First-principles data

[PBEsol+U] MgCs3Br5 (I4/mcm, no. 140): calculated E_gap = 3.79 eV
[LDA] TiNbS4 (P-3m1, no. 164): calculated E_gap = 0.00 eV
[HSEsol] TeSe (P1), P1 order with 33% unlike pairs (remark: doubtful: the step to a band edge, which was taken from another method's bands, may not hold here): calculated E_gap = 0.23 eV [measured: Se0.5Te0.5 (alloy, P3121): optical gap 0.75 eV (approximate, nominal composition, optical absorption)]
[HSE06@PBE] Ga3PO7 (R3m, no. 160), +1% biaxial strain in the (0001) plane: calculated E_gap = 4.73 eV
[HSE06@PBE] α-Si3N4 (P31c), +1% biaxial strain in the (0001) plane, other dimensions held: calculated E_gap = 5.98 eV [measured: unstrained Si3N4 (P31c): optical gap 5.6 eV (powder, diffuse reflectance edge)]
[LDA] PtMgSr3O6 (R-3c, no. 167), -1.6% uniaxial strain along [1-100]: calculated E_gap = 2.74 eV
[PBE] MoNbN2 (P-6m2), +3.38% shear strain between [0001] and [11-20]: calculated E_gap = 0.00 eV
[AM05] BiMn (P6_3/mmc, no. 194), -2.25% biaxial strain in the (11-20) plane: calculated E_gap = 0.00 eV [measured: unstrained BiMn (low-temperature phase, NiAs type, P63/mmc): band gap 0 eV (metallic, no gap)]
[optB86b-vdW] GeTiCSn (R3m, no. 160): calculated E_gap = 0.00 eV
[PBE] barium monoferrite (Fe2BaS4), +2.4% biaxial strain in the (001) plane: calculated E_gap = 0.52 eV
[HSE06@PBE] GaSe, nanosheet, +1.5% uniaxial strain in its plane, at right angles to a shortest lattice vector: calculated E_gap = 2.43 eV
[PBE] beta-MoSi2 (P6_222, no. 180) (remark: doubtful: the gap is so narrow that the bands may be crossed or inverted): calculated E_gap = 0.06 eV
[BLYP] Ru8HfSc3 (R3m, no. 160): calculated E_gap = 0.00 eV
[PBE] Al3InN3As (P3m1, no. 156), +3% biaxial strain in the (0001) plane: calculated E_gap = 0.00 eV
[HSE06@PBE] SnSi4C5 (P3m1, no. 156), +3% uniaxial strain along [11-20]: calculated E_gap = 1.64 eV
[HSE06] Ge9Si (I-4m2, no. 119), +3.38% shear strain between [001] and [110] (remark: doubtful: the step to a band edge, which was taken from another method's bands, may not hold here): calculated E_gap = 0.71 eV